At the HSE06 hybrid DFT level, NaRhS2 [R-3m] shows an atomic volume of 21.0 Å³ per atom.
At the AM05 level, CrVB2 [Amm2, orthorhombic] (at 10 GPa) shows an atomic volume of 8.2 Å³ per atom.
According to DFT (PBEsol), CdCu [Pnma, orthorhombic] has an atomic volume of 15.4 Å³ per atom.
At the AM05 level, ZnAgGe [F-43m, cubic] shows an atomic volume of 18.5 Å³ per atom.
At the DFT (PBEsol) level, Zn5Zr [Cmmm, orthorhombic] shows an atomic volume of 15.3 Å³ per atom.
At the HSE06 hybrid DFT level, Ca3Cd2 [Immm] shows an atomic volume of 32.9 Å³ per atom.
At the SevenNet-l3i5 (machine-learned potential) level, Mg2Si2PSb2As [C2] shows an atomic volume of 26.4 Å³ per atom.
According to optB88-vdW, ordered Hf0.25Zr0.5Ti0.25N [Cmmm, orthorhombic] has an atomic volume of 11.4 Å³ per atom.
At the PET-MAD-S 1.6 (machine-learned potential) level, Sn2Ge5C [R3m, rhombohedral] shows an atomic volume of 22.3 Å³ per atom.
At the DFT (PBEsol) level, ordered Ga0.75Al0.25P0.5Sb0.5 [Cmm2, orthorhombic] shows an atomic volume of 24.2 Å³ per atom.
According to DFT-LDA, ordered Sr0.5Ca0.5S0.5Se0.5 [R3m, rhombohedral] has an atomic volume of 25.0 Å³ per atom.
At the r2SCAN meta-GGA level, CuRh2Mo [Pmmm, orthorhombic] shows an atomic volume of 13.6 Å³ per atom.
At the HISS+SOC level, Ir2RuNb [P4/mmm, tetragonal] shows an atomic volume of 14.4 Å³ per atom.
Measurements on unstrained RuAl (Pm-3m) find a volume of 13.39 Å³/atom (diffraction). According to DFT (PBEsol), CsCl-type ruthenium aluminide (-1.2% uniaxial strain along [001]) has an atomic volume of 13.1 Å³ per atom.
According to DFT-LDA, SnCu2STeSe [P21, monoclinic] has an atomic volume of 22.8 Å³ per atom.
At the r2SCAN+SOC level, TaYN2 [P63/mmc, hexagonal] shows an atomic volume of 12.0 Å³ per atom.
According to DFT (PBEsol), ordered ZnSn0.75Ge0.25N2 [P1, triclinic] (at 5 GPa) has an atomic volume of 12.5 Å³ per atom.
At the rSCAN level, K2RbLiOI2 [I4mm, tetragonal] shows an atomic volume of 34.8 Å³ per atom.
According to DFT-LDA, MgZnS2 [R3m] has an atomic volume of 20.1 Å³ per atom.
According to r2SCAN meta-GGA, BaCu2GeS3Se [P1] (+1% biaxial strain in the (100) plane) has an atomic volume of 23.3 Å³ per atom.
At the HSE06 hybrid DFT level, AlCuIr2 [P4mm, tetragonal] shows an atomic volume of 13.2 Å³ per atom.
According to HSE06 hybrid DFT, CrRbS2 [R3m, rhombohedral] (+1% biaxial strain in the (10-10) plane) has an atomic volume of 21.9 Å³ per atom.
At the DFT (PBEsol) level, Cu3VS2Te2 [Cmm2] shows an atomic volume of 21.5 Å³ per atom.
At the rVV10 level, PtSnTiSe6 [P3m1, trigonal] (+3.6% biaxial strain in the (0001) plane) shows an atomic volume of 24.7 Å³ per atom.